Simulation summary

Compound  Space group  Case  Method  Remark  Result  expt.
trigonal SrMoTeO₆  P312  same cell size and shape as SrMnTeO₆  LDA+U  doubtful  hole mass (harmonic mean over directions) 2.909 m_e  -
triclinic C₂₈H₂₆Pb₂  P1̄  -  r2SCAN+D3(BJ)  doubtful  hole mass (harmonic mean over directions) 3.350 m_e  -
orthorhombic LaHfNO₂  Pmma  at 7.5 GPa  r2SCAN+rVV10  -  hole mass (harmonic mean over directions) 0.618 m_e  -
trigonal Hf₂ZrSn₂S₁₀  P3̄m1  -  optB88-vdW  -  hole mass (harmonic mean over directions) 1.039 m_e  -
CsIO3  R3m  -2.4% biaxial strain in the (0001) plane, other dimensions held  BLYP  -  hole mass (harmonic mean over directions) 0.880 m_e; energy relative to the unstrained cell 4.171 meV/atom; mean in-plane stress, positive in tension -1.305 GPa  -
orthorhombic MgHgZnTe₃  Imm2  +1.8% shear, axes [010] and [001]  TPSS  -  hole mass (harmonic mean over directions) 0.210 m_e  -
CaZrSeO6  P312  -  DFT-PBEsol  doubtful  hole mass (harmonic mean over directions) 5.943 m_e  -
trigonal CsMgIrCl₆  P312  -  DFT-PBEsol  doubtful  hole mass (harmonic mean over directions) 3.255 m_e  -
orthorhombic OsF₂I₂  Cmmm  -  r2SCAN+rVV10  -  hole mass (harmonic mean over directions) 0.708 m_e  -
orthorhombic CuV₂O₆  Amm2  -  OFR2  -  hole mass (harmonic mean over directions) 3.690 m_e; largest spin moment on one atom 0.614 μB  CuV2O6 (triclinic, P-1): ordered moment = 0.72 μB (for Cu, 0 K, powder neutron diffraction with NMR extrapolation)
monoclinic Lu₂ScAlO₆  C2/m  +3% strain along the [010] axis, no transverse cell relaxation  DFT (r2SCAN)  -  hole mass (harmonic mean over directions) 1.398 m_e; energy relative to the unstrained cell 9.900 meV/atom; uniaxial stress, positive in tension 9.205 GPa  -
cubic Ne  Fm3̄m  -  DFT (LDA)  doubtful  hole mass (harmonic mean over directions) 3.757 m_e  -
monoclinic Rb₂AgTlF₆  C2/m  [100] axis strained uniaxially by -2%  DFT (r2SCAN)  doubtful  hole mass (harmonic mean over directions) 1.929 m_e  -
2H-BaNiO₃  -  (112̄0) biaxial strain, ε = +1%  DFT (r2SCAN)  -  hole mass (harmonic mean over directions) 2.113 m_e; energy relative to the unstrained cell 1.578 meV/atom; mean in-plane stress, positive in tension 2.192 GPa  -
monoclinic C₂₀H₁₈  C2  -  r2SCAN+rVV10  -  hole mass (harmonic mean over directions) 3.049 m_e  -
Pb2GeSe4  P21/m  -  DFT-PBEsol  doubtful  hole mass (harmonic mean over directions) 0.440 m_e  -
tetragonal Sr₃In₂O₆  I4/mmm  (001) biaxial strain, ε = -1.5%  DFT (r2SCAN)  -  hole mass (harmonic mean over directions) 0.880 m_e; energy relative to the unstrained cell 5.998 meV/atom; mean in-plane stress, positive in tension -3.925 GPa  -
alpha-GeS  -  +3.6% shear, axes [100] and [010]  rev-vdW-DF2  -  hole mass (harmonic mean over directions) 0.447 m_e; energy relative to the unstrained cell 1.610 meV/atom; shear stress 0.696 GPa  unstrained GeS (orthorhombic layered, Pnma): hole mass = 2.44 m_e (along c, 77 K, ARPES)
monoclinic BaCa₃Ge₄O₁₂  Pm  (100) biaxial strain, ε = -1.2%  DFT-PBEsol  doubtful  hole mass (harmonic mean over directions) 1.188 m_e  -
Cs2InH5  P4/mmm  +1% uniaxial strain along [110]  DFT (r2SCAN)  -  hole mass (harmonic mean over directions) 0.815 m_e; energy relative to the unstrained cell 0.052 meV/atom; uniaxial stress, positive in tension 0.141 GPa  -
orthorhombic InGa₄AlP₆  Pmm2  -  WC  -  hole mass (harmonic mean over directions) 0.241 m_e  -
POF  P21  +1.2% uniaxial strain along [001]  rVV10  doubtful  hole mass (harmonic mean over directions) 1.187 m_e  -
tetragonal CsRbK₂Ca₄Bi₄  I4mm  -  DFT (r2SCAN)  -  hole mass (harmonic mean over directions) 2.276 m_e  -
triclinic C₁₄N₂H₆SeS  P1  -  HSE06+D3(BJ)  doubtful  hole mass (harmonic mean over directions) 0.479 m_e  -
CuGaTi2O6  R3  -1.2% biaxial strain in the (10-10) plane  DFT-PBEsol  doubtful  hole mass (harmonic mean over directions) 3.939 m_e  -
rutile SnO₂  -  -  TASK  -  hole mass (harmonic mean over directions) 1.545 m_e  -
rhombohedral KCN  R3m  at 20 GPa  TM  -  hole mass (harmonic mean over directions) 2.605 m_e  -
monoclinic Mo₃S₃SeTe₂  Cm  -  TM  -  hole mass (harmonic mean over directions) 1.021 m_e  -
rhombohedral RbBrCl₂  R3̄m  (0001) biaxial strain, ε = -1%  DFT (LDA)  -  hole mass (harmonic mean over directions) 2.095 m_e; energy relative to the unstrained cell 0.830 meV/atom; mean in-plane stress, positive in tension -0.514 GPa  -
monoclinic CdHgZn₆Te₈  Cm  +3% strain along the [010] axis, no transverse cell relaxation  DFT (r2SCAN)  -  hole mass (harmonic mean over directions) 0.264 m_e; energy relative to the unstrained cell 5.759 meV/atom; uniaxial stress, positive in tension 2.075 GPa  -
triclinic BaAg₂ZrTeS₂Se  P1  -  DFT-PBEsol  doubtful  hole mass (harmonic mean over directions) 0.643 m_e  -
monoclinic La₄PdO₇  C2/m  [100] axis strained uniaxially by -3%  DFT-PBEsol  doubtful: the gap is so narrow that the bands may be inverted  hole mass (harmonic mean over directions) 1.945 m_e  -